Calculated properties

| Crystal | Space group | System | measured | Functional | Result |
|---|---|---|---|---|---|
| aluminum phosphide | No. 223 | - | AlP (phase not stated): band gap = 2.5 eV (at 0 or 4 K) | DD-RSH-CAM | calculated band gap 2.6 eV |
| ZnGaAlSiN4 | No. 7 | - | - | HSE | volume 11 Å³ per atom |
| Pb2Ti3O8 | No. 12 | - | - | r2SCAN+rVV10 | energy of formation -2.7 eV per atom |
| Mn4AlB5 | Cmcm | - | - | r²SCAN | density 5.64 g/cm³; energy above competing phases 20 meV/atom; states at Fermi level 0.33 per eV per atom |
| AgGaOS | No. 14 | - | - | DD-r2SCANH with spin-orbit coupling | calculated band gap 2.4 eV |
| Mn2BeSi3 | No. 109 | - | - | r²SCAN | volume 11 Å³ per atom |
| BaLaMg4Cu18 | No. 187 | compare: mixture | - | DFT-LDA | volume in LDA 14.09 Å³ per atom; formation energy in LDA -0.099 eV per atom |
| MnTi2O6 | No. 136 | (110)-oriented surface, on: cation | - | r2SCAN+U | adsorption energy of H2O on a metal or metalloid ion -1.03 eV; adsorption energy of NH3 on a metal or metalloid ion -1.54 eV |
| YBiO3 | No. 148 | - | - | r²SCAN | share of the equilibrium shape on its main form of face 73 %; elongation of the equilibrium shape 1 |
| GaSbS3 | No. 36 | - | - | HSE | calculated band gap 2.4 eV |
| tungsten sulfoselenide | No. 164 | - | WSeS (P3m1): optical gap = 1.89 eV (film, 1 layer, 4 K, reflectance contrast and photoluminescence) | G0W0 with spin-orbit coupling | calculated band gap 1.3 eV |
| In2GeTe6 | No. 15 | - | - | HSE | calculated least direct gap 1.38 eV |